BEEF-vdW run on InBi3S6 (Cmc21, #36), neutral bismuth monovacancy (V_Bi) (site 1 of 2), 40-atom cell, chemical potentials of the pure elements (remark: doubtful: it includes the strain energy of another functional's geometry) finished: formation energy = 3.39 eV
PET-OMAD-S (machine-learned potential) run on CaPtPdGa2 (P4/nmm), (100) surface, 4.1 Å film finished: surface energy = 1.00 J/m²
DFT (r2SCAN) run on CrK2OF5 (C2/c, #15), neutral oxygen monovacancy (V_O), 36-atom cell, chemical potentials of the pure elements finished: formation energy = 1.08 eV
DFT (r2SCAN) run on RuPtNiAl3 (P4mm), neutral Pt vacancy, 24-atom cell finished: density of states within about 0.4 eV of the Fermi level = 0.353 states/eV per atom
TM run on Rh2NbTa5 (P-4m2, #115), niobium-site tungsten (W_Nb), on 1 of 4 sublattice sites finished: density of states within about 0.4 eV of the Fermi level = 0.731 states/eV per atom
DFT (PBEsol) run on tetragonal perovskite TiBaO3 finished: lattice constant a = 3.955 Å, lattice constant c = 4.044 Å [experiment: a = 3.995, c = 4.034 Å (tetragonal, 298 K)]
r2SCAN+D3(BJ) run on GaInSSe2 (R3m, #160) finished: volume = 24.4 Å³ per atom
evGW0@PBEsol run on TiAg2Cs2S4 (P42/mcm, #132), titanium-site zirconium (Zr_Ti), on 1 of 4 sublattice sites finished: calculated widest gap near the Fermi level = 3.309 eV, calculated gap between filled and empty levels = 3.309 eV [experiment: undoped TiAg2Cs2S4 (P42/mcm): band gap = 2.44 eV (optical absorption)]
HISS run on Cd5STe4 (Cm, #8) finished: calculated widest gap near the Fermi level = 1.776 eV, calculated gap between filled and empty levels = 1.776 eV
SG4 run on BiSbSeTe2 (Cm, #8) (remark: doubtful: the gap is so narrow that the bands may be crossed or inverted) finished: calculated band gap = 0.04 eV
DFT (PBEsol) run on Al6ZrSc2 (P6/mmm, #191) finished: density of states within about 0.4 eV of the Fermi level = 0.377 states/eV per atom
DFT (r2SCAN) run on NiCo4Fe3B4 (Cmm2, #35) finished: density of states within about 0.4 eV of the Fermi level = 0.539 states/eV per atom, spin polarisation near the Fermi level = -53.37 %, largest spin moment on one atom = 2.577 μB
DFT (r2SCAN) run on NiPdPtFe (Amm2, #38), neutral platinum-on-nickel antisite defect (Pt_Ni) (site 1 of 2), 32 atoms per supercell finished: mean outward shift of the defect site's first shell of neighbours = 0.046 Å, largest shift of a host atom = 0.080 Å
DFT (PBEsol) run on AlFe5Si4 (101) (P4/mmm, #123), 5.4 Å thick layer finished: surface energy = 3.16 J/m²
DFT (LDA) run on δ-Al3Ni2 (P-3m1), Cr substituting for Ni, 1 in 12 finished: density of states within about 0.4 eV of the Fermi level = 0.370 states/eV per atom, spin polarisation near the Fermi level = -5.05 %, net spin moment of the cell = 2.552 μB, largest spin moment on one atom = 2.133 μB
DFT (LDA) run on TiCu3Al2 (P63/mmc), (10-10) surface, 10.6 Å film finished: density of states within about 0.2 eV of the Fermi level = 0.614 states/eV per atom
hybrid DFT (HSE06) run on Ru6Nb7B8 (P6/m, #175), boron-site gallium (Ga_B) (6-fold site), on 1 of 16 sublattice sites finished: substitution energy = 1.75 eV
OFR2 run on B2NP (P-4m2, #115) finished: calculated widest gap near the Fermi level = 1.330 eV, calculated gap between filled and empty levels = 1.330 eV
mBJ run on SeO3 (R-3c) finished: hole mass (harmonic mean over directions) = 0.991 m_e
hybrid DFT (HSE06) run on InNb8 (100) (I4/mmm, #139), 4.9 Å thick layer finished: calculated band gap = 0.00 eV
DFT (r2SCAN) run on LiNaCs2Te2 (P-4m2, #115), tellurium-site iodine (I_Te), on 1 of 8 sublattice sites finished: substitution energy = 1.16 eV
PET-OMat-S (machine-learned potential) run on Zn4CdMg3S8 (P3m1, #156), magnesium-site silver (Ag_Mg) (site 1 of 3), on 1 of 9 sublattice sites finished: substitution energy = 3.22 eV
AM05 run on Sn2HfMg (R-3m, #166) finished: density of states within about 0.2 eV of the Fermi level = 0.387 states/eV per atom, mean Fermi velocity = 7.846 10⁵ m/s
r2SCAN+D3(BJ) run on Ti2Hf3S2Se8 (C2/m, #12) finished: lattice constant a = 13.65 Å, lattice constant b = 3.651 Å, lattice constant c = 14.11 Å, density = 6.271 g/cm³, mean distance to the nearest neighbour = 2.547 Å, β of the conventional cell = 90.97 °
DFT (r2SCAN) run on Pd2Ir3CoY8 (Pm, #6) finished: mean distance from Ir to its 8 nearest neighbours = 2.955 Å, mean distance from Co to its 8 nearest neighbours = 2.932 Å
MACE-MPA-0 (machine-learned potential) run on Na2K4PSb (Amm2, #38) finished: volume = 34.2 Å³ per atom
DFT (PBEsol) run on MgPSe3, selenium-site bismuth (Bi_Se) in a sheet, on 1 of 24 sublattice sites (remark: doubtful) finished: ionization potential = 5.22 eV
LAK run on Si2GeSn (R-3m), In substituting for Si (next to 1 Si and 3 Sn), 1 in 16 finished: density of states within about 0.4 eV of the Fermi level = 0.076 states/eV per atom
rev-vdW-DF2 run on CoSBr (C2/m, #12), 2D form, 1-layer finished: electron affinity = 5.01 eV
DFT (r2SCAN) run on TaTiSi2 (R-3m), (11-20) surface, 3.6 Å film finished: work function = 4.44 eV
r2SCAN+D3(BJ)-ATM run on GaIn7Se8 (Cm, #8), 2D form, 1-layer finished: hole mass (harmonic mean over directions) = 3.976 m_e
r2SCAN+rVV10 run on SnSiTe3 (P-31m, #162) finished: lattice constant a = 7.106 Å, lattice constant c = 7.191 Å, density = 5.593 g/cm³, mean distance to the nearest neighbour = 2.589 Å, mean spacing of the layers = 7.191 Å